DFT results

DFT-r2SCAN run on Lu6N5 [C2/m], (021) slab finished: workfunction = 3.1 eV
DFT-r2SCAN run on Ru2Y5 [C2/c], (11-1) slab finished: workfunction = 3.0 eV
DFT-r2SCAN run on ZnAl [R-3m], (10-14) surface finished: workfunction = 4.1 eV
DFT-r2SCAN run on Hf3InN2 [P63/mmc], (10-12) slab finished: workfunction = 3.5 eV
DFT-PBEsol run on HoMgNi [P-62m], (10-10) surface, no spin finished: workfunction = 3.1 eV
DFT-r2SCAN run on Nb2B3 [Cmcm], (151) slab finished: workfunction = 3.9 eV
r2SCAN+rVV10 run on TiPtSi [Pnma], (100) surface finished: workfunction = 3.2 eV
DFT-r2SCAN run on VFeTe2 [P-3m1], (01-11) slab finished: workfunction = 4.6 eV
DFT-r2SCAN run on ReNb2Hf [Immm], (112) slab finished: workfunction = 4.5 eV
DFT-r2SCAN run on Sc11Ge10 [I4/mmm], (101) surface finished: workfunction = 4.3 eV
DFT-r2SCAN run on AlNi2Tb2 [Cmmm], (041) slab, without spin polarization finished: workfunction = 3.4 eV
DFT-r2SCAN run on D022 TaNi3 [I4/mmm], (112) surface, no spin finished: workfunction = 4.9 eV
DFT-r2SCAN run on FeB-type PtY, (100) slab finished: workfunction = 2.5 eV
DFT-r2SCAN run on Cu15Al4Ge [P4/mmm], (115) surface finished: workfunction = 4.9 eV
DFT-r2SCAN run on Pd4LaAs2 [P42/mnm], (201) slab finished: workfunction = 4.1 eV
r2SCAN+D4 run on 1T-nickel ditelluride, (0001) slab, without spin polarization finished: workfunction = 4.7 eV [experimental value: work function 4.5 eV (single crystal, (0001) face, 300 K, low-energy cutoff in two-photon photoemission)]